First-principles data

Crystal & Space group & Case & Method & Remark & Computed band gap [eV] & experiment \\
\hline
monoclinic ordered In$_{0.5}$Ga$_{0.5}$Se & Cm & freestanding sheet, 1 layer & HSE06@PBE & - & 2.41 & - \\
trigonal Ga$_{2}$CO(11$\bar{2}$0) & P3m1 & 5.0 Å film & DFT (PBEsol) & - & 0.00 & - \\
monoclinic ordered Sn$_{0.5}$Si$_{0.5}$O$_{2}$ & Pc & - & DFT (PBE) & - & 2.66 & - \\
cubic ordered AlSb$_{0.75}$P$_{0.25}$ & P$\bar{4}$3m & - & PBE0@PBE & - & 2.11 & - \\
C40 chromium disilicide(0001) & P6$_{2}$22 & 10.5 Å film & hybrid DFT (HSE06) & - & 0.32 & bulk CrSi2 (P6222): band gap = 0.35 eV \\
monoclinic ordered Ga$_{0.6}$Al$_{0.4}$P(0 1 0) & Cm & 7.7 Å film & HSE06@PBE & - & 2.03 & - \\
rhombohedral CsRb$_{3}$PbCl$_{6}$ & R$\bar{3}$c & - & HSE06@PBE & - & 5.21 & - \\
hexagonal Ru$_{3}$Ga(0001) & P6$_{3}$/mmc & 8.7 Å film & BLYP & - & 0.00 & - \\
monoclinic Te$_{2}$Se(1 0 0) & C2 & 10.8 Å film & HSE03 & - & 0.94 & - \\
FeNiO2 & P4/mmm & - & revTPSS & - & 0.00 & - \\
B$_{2}$CTe & - & freestanding sheet & DFT (PBEsol) & - & 0.00 & - \\
NaTl-type LiZn(1 1 1) & Fd$\bar{3}$m & 10.7 Å film & revPBE & - & 0.00 & - \\
monoclinic BaSnS$_{2}$ & P2$_{1}$/c & - & HSE06@PBE & - & 2.33 & band gap = 2.4 eV (monoclinic) \\
orthorhombic SnSeS(1 1 0) & Imma & 8.1 Å film & HSE06@PBE & - & 1.42 & SnSeS (alloy, P-3m1): band gap = 1.59 eV (nanostructure, diffuse reflectance) \\
wurtzite boron nitride(10$\bar{1}$0) & - & 6.6 Å film & GLLB-SC & - & 7.17 & bulk BN (hexagonal, P63/mmc): band gap = 5.97 eV (single crystal) \\
GaAl3N4 & Cm & - & DFT (PBE) & - & 3.51 & Al0.75Ga0.25N (alloy, wurtzite, P63mc): band gap = 5.25 eV (film, 300 K, deep-UV photoluminescence) \\
B2 MnPd(1 1 0) & Pm$\bar{3}$m & 4.3 Å film & DFT (PBEsol) & not the ground state & 0.00 & bulk MnPd (P4/mmm): band gap = 0 eV (metallic, no gap) \\
cubic ordered ZnTe$_{0.75}$S$_{0.25}$ & P$\bar{4}$3m & - & DFT (PBE) & - & 0.93 & - \\
hexagonal NiMoP$_{2}$(11$\bar{2}$0) & P6$_{3}$/mmc & 8.3 Å film & DFT (PBEsol) & - & 0.00 & - \\
orthorhombic TbLaTe$_{6}$ & Amm2 & freestanding sheet, 1 layer & DFT (r2SCAN) & not the ground state & 0.00 & - \\
cubic CsRbPtCl$_{6}$ & F$\bar{4}$3m & - & hybrid DFT (HSE06) & - & 3.37 & - \\
monoclinic ordered SnGe$_{0.5}$Si$_{1.5}$N$_{4}$ & Pm & - & DFT (PBEsol) & - & 1.84 & - \\
silver monoiodide-IV & - & freestanding sheet, 3 layers & PBE+D3(BJ) & - & 1.48 & bulk AgI (wurtzite, P63mc): band gap = 2.8 eV (300 K) \\
rhombohedral TiSSe & R3m & freestanding sheet, 3 layers & PBE+D3(BJ) & - & 0.26 & - \\